compound, space group, lab value, functional, ΔHf [eV per atom]
triclinic Mn2WSe4, P1, -, r2SCAN, -0.54
orthorhombic Rb5AsS4F2, Amm2, -, r²SCAN+rVV10, -1.61
monoclinic TlAg2PdBr8, P2/m, -, r²SCAN+rVV10, -0.43
trigonal Na3LiZn2H8, P-3m1, -, r2SCAN, -0.24
SrPt2In3, Cmcm, -, r2SCAN, -0.67
monoclinic CaEu2(BO3)2, C2/m, -, r2SCAN, -3.06
rhombohedral Tm3Pt4, R-3, -, r2SCAN, -1.40
orthorhombic ScMo, Imma, -, r2SCAN, 0.07
TiTa4Mo5, P4/mmm, -, r2SCAN, -0.15
trigonal CoPt2Te6, P-31m, -, r²SCAN+rVV10, -0.36
orthorhombic CsSnI3 (caesium tin iodide), Pnma, -, r²SCAN+rVV10, -1.05
triclinic C12H15F3N4O2Sn, P-1, -, r²SCAN+rVV10, -0.44
C7H6N4, P21/c, -, r²SCAN+rVV10, 0.11
trigonal Pd7CuAg4, P-3m1, -, r2SCAN, -0.05
orthorhombic Sr3MgGe2, Ibam, -, r2SCAN, -0.57
orthorhombic CuTa2Se5, Cmcm, -, r²SCAN+rVV10, -0.74
orthorhombic BiCrO4, Fddd, -, r²SCAN+U, -1.63
tetragonal Zr5Ru4Ir, P4/mmm, -, r2SCAN, -0.75
hexagonal SrIr3Ga2, P6/mmm, -, r2SCAN, -0.55
rhombohedral LuI3 (lutetium triiodide), R-3, formation enthalpy = -133.2 kcal/mol (hexagonal), r²SCAN+rVV10, -1.54
monoclinic Cs3RbTl2F6, C2/m, -, r2SCAN, -2.51
tetragonal NiPd9Pt2, P4/mmm, -, r2SCAN, -0.01
orthorhombic ErPdSn, Pnma, -, r2SCAN, -0.97
Y5HgSe4, I4/m, -, r²SCAN+rVV10, -1.79
orthorhombic ZrTi7Ni5, Imm2, -, r2SCAN, -0.26
monoclinic Sr8Zn2Ga, C2/m, -, r2SCAN, -0.12
K4Ce3HfS8, R-3m, -, r²SCAN+rVV10, -2.00
C14 GdRu2, -, "formation enthalpy = -65.1 kJ/mol (powder, direct synthesis calorimetry)", r2SCAN, -0.26
monoclinic Ni4Rh2Pt3, C2/m, -, r2SCAN, -0.06
triclinic C6H12N5NaO5, P-1, -, r²SCAN+rVV10, -0.48
orthorhombic C8H12MnN2O4S, Pmc2_1, -, r²SCAN+rVV10, -0.48
cubic YScMgIn, F-43m, -, r2SCAN, -0.38